First-principles data

A sheet of ZrMoS2Te2 [Cm] (2 layers) was studied in HISS, where its density of states within about 0.2 eV of the Fermi energy equals 0.349 states/eV per atom.
Ru2ZnAl3 [P4/mmm] was studied in DFT-r2SCAN, where its density of states within about 0.2 eV of the Fermi energy equals 0.258 states/eV per atom.
The (11-20) surface plane of NiAs-type NbS (4.9 Å thick film) was studied in DFT-PBEsol (remark: doubtful), where its density of states within about 0.2 eV of the Fermi energy equals 0.842 states/eV per atom.
Within DFT-HSE06, the (010) surface of NiCu2Sn4 [C2/m] (8.2 Å film) (remark: doubtful) is found to have a density of states within about 0.2 eV of the Fermi energy of 0.397 states/eV per atom.
Within DFT (LDA), the (100) surface plane of In8Al [I4/mmm] (20.3 Å thick film) is found to have a density of states within about 0.2 eV of the Fermi energy of 0.469 states/eV per atom.
The (100) surface plane of Zr3InC [C2/m] (9.7 Å thick film) was studied in r2SCAN+SOC, where its density of states within about 0.2 eV of the Fermi energy equals 0.719 states/eV per atom.
Within BEEF-vdW, a sheet of NbW2S4Te2 [Cm] (layer count 1) is found to have a density of states within about 0.2 eV of the Fermi energy of 0.406 states/eV per atom.
NiAuZn3 [P21/m] was studied in DFT-r2SCAN, where its density of states within about 0.2 eV of the Fermi energy equals 0.275 states/eV per atom.
A (001) film of Au2Ga5 (about 10 Å thick (on the ordered crystal's own axes), with Ag for the outermost Au) was studied in DFT-HSE06, where its density of states within about 0.2 eV of the Fermi energy equals 0.287 states/eV per atom.
Within DFT-PBEsol, the (110) surface of TiNi2Cu [P4/mmm] (8.6 Å film) is found to have a density of states within about 0.2 eV of the Fermi energy of 0.522 states/eV per atom.
Within DFT-r2SCAN, a (110) film of Fe4PtNi (about 8 Å thick (on the ordered crystal's own axes), with Ru for the outermost Fe) is found to have a density of states within about 0.2 eV of the Fermi energy of 0.915 states/eV per atom, a near-EF spin polarization of -17.12 % and a largest atomic spin magnetic moment of 3.106 Bohr magnetons.
A (110) film of ScNi (with a thickness of about 9 Å) was studied in DFT-HSE06, where its density of states within about 0.2 eV of the Fermi energy equals 0.434 states/eV per atom.
The (010) surface of VPd5 [Cmmm] (11.4 Å film) was studied in DFT-PBEsol, where its density of states within about 0.2 eV of the Fermi energy equals 1.016 states/eV per atom, its near-EF spin polarization equals 29.42 % and its largest atomic spin magnetic moment equals 0.418 Bohr magnetons.
The (10-10) surface of Sc3Ir2Co [P-3m1] (7.7 Å film) was studied in DFT-HSE06, where its density of states within about 0.2 eV of the Fermi energy equals 0.347 states/eV per atom, its near-EF spin polarization equals 8.58 % and its largest atomic spin magnetic moment equals 1.734 Bohr magnetons.
The (110) surface plane of RuPtNi3Al5 [P4mm] (8.4 Å thick film) was studied in DFT-HSE06, where its density of states within about 0.2 eV of the Fermi energy equals 0.394 states/eV per atom.
The (010) surface plane of In4Bi [C2/m] (4.7 Å thick film) was studied in rMS-RPBEl, where its density of states within about 0.2 eV of the Fermi energy equals 0.368 states/eV per atom.
Within TASK, Hf2As [P-62m] is found to have a density of states within about 0.2 eV of the Fermi energy of 0.677 states/eV per atom.
Within DFT-PBEsol, the (10-11) surface plane of Co2Ni2Cu3 [R-3m] (8.5 Å thick film) is found to have a density of states within about 0.2 eV of the Fermi energy of 1.001 states/eV per atom, a near-EF spin polarization of -67.19 % and a largest atomic spin magnetic moment of 1.841 Bohr magnetons.
Within DFT-r2SCAN, the (110) surface plane of MnRuCoGa [F-43m] (4.1 Å thick film) is found to have a density of states within about 0.2 eV of the Fermi energy of 0.612 states/eV per atom, a near-EF spin polarization of -16.22 % and a largest atomic spin magnetic moment of 4.264 Bohr magnetons.
The (110) surface plane of MgLaYAl [F-43m] (5.3 Å thick film) was studied in DFT-r2SCAN, where its density of states within about 0.2 eV of the Fermi energy equals 1.290 states/eV per atom.
Within DFT-PBEsol, a (101) film of Ta2Al (with a thickness of about 10 Å) is found to have a density of states within about 0.2 eV of the Fermi energy of 0.835 states/eV per atom.
As measured, CuCl2 (C2/m) has an ordered moment of 0.5 μB (for Cu, at 2 K, by neutron diffraction, on a powder). Within DFT (LDA), tolbachite (CuCl2) is found to have a density of states within about 0.2 eV of the Fermi energy of 0.975 states/eV per atom, a Fermi velocity averaged over the Fermi surface of 2.143 10⁵ m/s and a largest atomic spin magnetic moment of 0.000 Bohr magnetons.
The (10-11) surface plane of ZrCr6Ge6 [P6/mmm] (11.5 Å thick film) was studied in r2SCAN+rVV10, where its density of states within about 0.2 eV of the Fermi energy equals 0.738 states/eV per atom.
Within r2SCAN+D3(BJ)-ATM, the (100) surface plane of SrPd2ZnAl [I-4m2] (8.3 Å thick film) is found to have a density of states within about 0.2 eV of the Fermi energy of 0.469 states/eV per atom.
Within DFT (LDA), the (010) surface plane of Mg2Y2Cu [Ibam] (13.5 Å thick film) is found to have a density of states within about 0.2 eV of the Fermi energy of 0.994 states/eV per atom.
Within WC, the (100) surface plane of ZrNbGa [P4/nmm] (9.6 Å thick film) is found to have a density of states within about 0.2 eV of the Fermi energy of 0.960 states/eV per atom.
Within optB86b-vdW, the (110) surface plane of PtPdZn4 [C2/m] (13.4 Å thick film) is found to have a density of states within about 0.2 eV of the Fermi energy of 0.333 states/eV per atom.
The (100) surface of YRh2Zn2 [P4/mbm] (14.4 Å film) was studied in DFT-HSE06, where its density of states within about 0.2 eV of the Fermi energy equals 0.309 states/eV per atom.
Within DFT-HSE06, the (100) surface plane of B19 MoRh (11.0 Å thick film) is found to have a density of states within about 0.2 eV of the Fermi energy of 0.666 states/eV per atom.
Within r2SCAN+SOC, Sc2AgGa [P4/mmm] is found to have a density of states within about 0.2 eV of the Fermi energy of 0.606 states/eV per atom and a Fermi velocity averaged over the Fermi surface of 3.903 10⁵ m/s.
Within DFT-PBEsol, the (10-10) surface plane of Sc3Pd2Zn3 [P-62m] (11.9 Å thick film) is found to have a density of states within about 0.2 eV of the Fermi energy of 0.835 states/eV per atom.
Within MS-PBEl, the (11-20) surface plane of SrPdP [P-6m2] (6.1 Å thick film) is found to have a density of states within about 0.2 eV of the Fermi energy of 0.964 states/eV per atom.